First-principles data

In₂GaAs₃(112̄0) (#156) (8.4 Å slab) was studied in PBE+D3(BJ) (remark: doubtful: it includes the strain energy of another functional's geometry), where its surface energy equals 0.64 J/m2.
A freestanding sheet of Sn₂S₃Se (#8) (2-layer-thick film) was studied in r2SCAN+rVV10, where its hole mass (harmonic mean over directions) equals 0.467 m_e.
Within LAK, a neutral aluminum monovacancy (site 3 of 4) in InGaAl₄N₆ (#156) (periodic cell with 36 atoms) (remark: doubtful) is found to have a net spin moment of the cell of 3 μB.
A freestanding sheet of InGaS₂ (#164) (3-layer-thick film) was studied in HSE06@PBE, where its theoretical smallest direct gap equals 2.141 eV.
Ge substituting for Al (site 3 of 3) in Ga5Al3Se8 (P3m1) (1 in 9) was studied in LDA (remark: doubtful: it includes the strain energy of another functional's geometry), where its substitution energy equals 1.99 eV.
Within PBE+D3, Cu(1 1 1) (#225) (12.6 Å slab) is found to have a work function of 4.78 eV. Measurements on the (111) surface of Cu (Fm-3m) find a work function of 4.76 eV ((111) face, photoelectric).
A nickel atom occupying a chromium lattice site in CrF₃ (#167) (sublattice concentration 1/8) was studied in vdW-DF, where its net spin moment of the cell equals 22 μB and its largest spin moment on one atom equals 2.740 μB.
A (001) film of PdAu (about 12 Å thick ({111} on the underlying cubic axes), with Pt for the outermost Pd) was studied in r²SCAN, where its work function equals 5.54 eV.
Si substituting for Ge in alpha-cristobalite GeO2 (P41212) (1 in 8) was studied in GGA-PBEsol, where its theoretical widest gap near the Fermi level equals 3.581 eV and its theoretical gap between filled and empty levels equals 3.581 eV. In experiments on undoped GeO2 (rutile, P42/mnm), the band gap is 4.68 eV (10 K, optical absorption).
AlVO₄(1 0 0) (#119) (5.5 Å slab) was studied in GGA-PBE, where its surface energy equals 0.57 J/m2.
The (001) surface of Si (Ia-3) (10.0 Å film, hydrogen-capped) was studied in optB86b-vdW, where its theoretical band gap equals 0.43 eV. When bulk Si (Ia-3) is measured, the band gap is 0.03 eV (far-infrared transmission).
Pb4HfTiSn2O12 (I4mm) was studied in MACE-MPA-0 (machine-learned potential) (remark: doubtful: the cell and its end members may not have kept one structure), where its energy of mixing from Pb2TiSnO6 and Pb2HfSnO6 in the P4mm structure equals 1.076 meV/atom.
Within PET-OMat-S+D3(BJ) (machine-learned potential), HfTiCl₈ (#3) is found to have a volume of 26.2 Å³/atom.
Within PW91, a germanium atom occupying a phosphorus lattice site (site 4 of 5) in In₂Ga₄P₅As (#6) (20% Ge substitution) is found to have a theoretical gap between filled and empty levels of 0.000 eV.
Within GGA-PBEsol, HfZr4 (P-6m2) is found to have a formation energy of 0.00 eV/atom.
Within r²SCAN, a sheet of Sb4Se3Te3 (remark: doubtful) is found to have an ionization energy of 5.33 eV.